According to MACE-MPA-0 (machine-learned potential), rock-salt cadmium telluride ((110) plane strained biaxially by -1.5%) has a volume of 28.5 Å³/atom. When unstrained CdTe (F-43m) is measured, the volume is 34.01 Å³/atom (diffraction).
At the PBEsol level, Hg4SnSe5 (R-3m, #166) shows a volume of 23.5 Å³/atom.
According to rev-vdW-DF2, SnIn2Se4 (R3m, #160) (R3m configuration, 30% heteroatomic pairs) has a volume of 26.1 Å³/atom.
According to MACE-MPA-0 (machine-learned potential), Mg2GdAg (I4/mmm, #139) (under 1.5 GPa pressure) has a volume of 22.0 Å³/atom.
According to PBEsol, TiTaIrNi5 (Pmm2) (-0.5% biaxial strain in the (010) plane) has a volume of 12.1 Å³/atom.
According to PBEsol, CdTlN3O6 (R3, #146) has a volume of 13.9 Å³/atom. Experimentally, CdTlN3O6 (R3) has a volume of 14.07 Å³/atom (diffraction).
At the PBEsol level, strontium peroxide (SrO2) (I4/mmm, #139) (ε_[100] = +1%, uniaxial) shows a volume of 13.7 Å³/atom. Experiment gives unstrained SrO2 (I4/mmm) a volume of 13.76 Å³/atom (diffraction).
At the rev-vdW-DF2 level, GaBP2 (Aem2, #39) shows a volume of 19.5 Å³/atom.